First-principles data

[DFT (PBEsol)] LiIrNiGa (F-43m, No. 216) (remark: without LO-TO splitting): ω_max(Γ) = 487 cm^-1
[SevenNet-0 (machine-learned potential)] YRh2InGe (P4/nmm) (remark: without LO-TO splitting): ω_max(Γ) = 275 cm^-1
[MACE-MPA-0 (machine-learned potential)] ordered GaP0.5As0.5 (P3m1, No. 156) (remark: without LO-TO splitting): ω_max(Γ) = 355 cm^-1
[DFT (r2SCAN)] 4H-SiC, P63mc before relaxation (remark: without LO-TO splitting): ω_max(Γ) = 929 cm^-1; vs measured: SiC (3-layer polytype, F-43m): highest zone-centre phonon = 795 cm⁻¹ (Raman)
[MACE-MPA-0 (machine-learned potential)] Ir4Co5Ni (P-6m2, No. 187) (remark: without LO-TO splitting): ω_max(Γ) = 251 cm^-1
[DFT (r2SCAN)] HgCd2S2Se (P3m1) (remark: without LO-TO splitting): ω_max(Γ) = 282 cm^-1
[MACE-MPA-0 (machine-learned potential)] RuPt3GeSi3 (R3, No. 146) (remark: without LO-TO splitting): ω_max(Γ) = 238 cm^-1
[PET-OMat-S (machine-learned potential)] K2SrMnV2O8 (P-3m1) (remark: without LO-TO splitting): ω_max(Γ) = 910 cm^-1
[DFT (PBEsol)] Hg3SbI3 (Pm) (remark: without LO-TO splitting): ω_max(Γ) = 177 cm^-1
[MACE-MPA-0 (machine-learned potential)] Ba2SnTe3 (C2/c, No. 15) (remark: without LO-TO splitting): ω_max(Γ) = 110 cm^-1
[PET-OMat-S (machine-learned potential)] Co3AgRu3 (I4mm, No. 107) (remark: without LO-TO splitting): ω_max(Γ) = 240 cm^-1
[PET-MAD-S 1.6 (machine-learned potential)] B2PN (I-42d, No. 122) (remark: without LO-TO splitting): ω_max(Γ) = 935 cm^-1
[PET-MAD-S 1.6+D3(BJ) (machine-learned potential)] C6H5N3OS (P2_1, No. 4), external pressure of 2 GPa (remark: without LO-TO splitting): ω_max(Γ) = 3205 cm^-1
[MACE-MPA-0 (machine-learned potential)] Rh2CoPtAl4 (R-3m, No. 166) (remark: without LO-TO splitting): ω_max(Γ) = 319 cm^-1
[DFT-LDA] SrIn2S4 (I422, No. 97) (remark: without LO-TO splitting): ω_max(Γ) = 356 cm^-1
[MACE-MPA-0 (machine-learned potential)] ordered Ba0.5Sr0.5TaO3 (P4/mmm, No. 123) (remark: without LO-TO splitting): ω_max(Γ) = 568 cm^-1
[DFT (PBEsol)] Co2PtAl3 (P4/mmm) (remark: without LO-TO splitting): ω_max(Γ) = 385 cm^-1
[PET-OMat-S (machine-learned potential)] LaPt4In (Cmmm, No. 65) (remark: without LO-TO splitting): ω_max(Γ) = 221 cm^-1
[rVV10] C3S8 (P-1), at 1 GPa (remark: without LO-TO splitting): ω_max(Γ) = 1396 cm^-1
[PET-OMat-S (machine-learned potential)] Ta4C3P (R-3m, No. 166) (remark: without LO-TO splitting): ω_max(Γ) = 654 cm^-1
[DFT (PBEsol)] Sr3NiO4 (Pm-3m, No. 221) (remark: not the ground state; without LO-TO splitting): ω_max(Γ) = 343 cm^-1
[MACE-MPA-0 (machine-learned potential)] Pd8Cd (I4/mmm, No. 139) (remark: without LO-TO splitting): ω_max(Γ) = 174 cm^-1
[DFT (r2SCAN)] Ag2LiSbSe4 (I-42m, No. 121) (remark: without LO-TO splitting): ω_max(Γ) = 303 cm^-1
[PET-OMat-S (machine-learned potential)] Ti2SnP (P6_3/mmc, No. 194) (remark: without LO-TO splitting): ω_max(Γ) = 418 cm^-1